Simulation summary

Within DFT (r2SCAN), Cu2CdSnTe4 (I-42m) (+2.4% biaxial strain in the (110) plane) is found to have an average volume per atom of 31 A^3/atom. Within DFT (r2SCAN), Ti (Im-3m) is found to have an average volume per atom of 17 A^3/atom. As measured, it has a volume of 17.68 Å³/atom (298 K, diffraction). intermetallic Y4Au3Zn (P4/mmm) (-3% biaxial strain parallel to (001)) was studied in hybrid DFT (HSE06), where its average volume per atom equals 22 A^3/atom. intermetallic Y2Hg2In (P4/mbm) (-3% biaxial strain parallel to (100)) was studied in PET-MAD-S 1.6 (machine-learned potential), where its average volume per atom equals 25 A^3/atom. intermetallic W2MoCo3 (Pmm2) (+2.4% biaxial strain parallel to (010)) was studied in HISS, where its average volume per atom equals 13 A^3/atom. Within rev-vdW-DF2, IrTe6Br3 (R-3c) is found to have an average volume per atom of 31 A^3/atom. Within hybrid DFT (HSE06), the zirconium tin sulfide ZrSnS4 (P-4m2) (under uniaxial strain of -3% in the [001] direction) is found to have an average volume per atom of 23 A^3/atom. Within PET-OMat-S (machine-learned potential), Ba2VO3H (Immm) (at a pressure of 12 GPa) is found to have an average volume per atom of 14 A^3/atom. Within DFT-PBEsol, the niobium molybdenum oxide Nb2MoO8 (Cmm2) (under uniaxial strain of -2.4% in the [010] direction) is found to have an average volume per atom of 14 A^3/atom. intermetallic NiFe (Pm-3m) was studied in MEAM (force field), where its average volume per atom equals 12 A^3/atom. In experiments on NiFe (P4/mmm), the volume is 11.49 Å³/atom (diffraction). Within DFT (r2SCAN), La2AgAs2O (C2/m) (+0.8% uniaxial strain along [001]) is found to have an average volume per atom of 23 A^3/atom. Ag4AlSnSb2 (P-4m2) was studied in DFT (r2SCAN), where its average volume per atom equals 22 A^3/atom. In3AlSbP2As (Ima2) (-1% biaxial strain parallel to (001)) was studied in DFT-PBEsol, where its average volume per atom equals 27 A^3/atom. InSiO3 (P-31m) (under uniaxial strain of -2% in the [1-100] direction) was studied in DFT-PBEsol, where its average volume per atom equals 13 A^3/atom. Within CHGNet 0.3.0 (machine-learned potential), Ti2CN (C2/m) (under uniaxial strain of +3% in the [100] direction) is found to have an average volume per atom of 10 A^3/atom. the mercury tantalum oxide HgTa2O6 (P4_2/mnm) (+1.5% biaxial strain parallel to (001)) was studied in DFT (r2SCAN), where its average volume per atom equals 13 A^3/atom.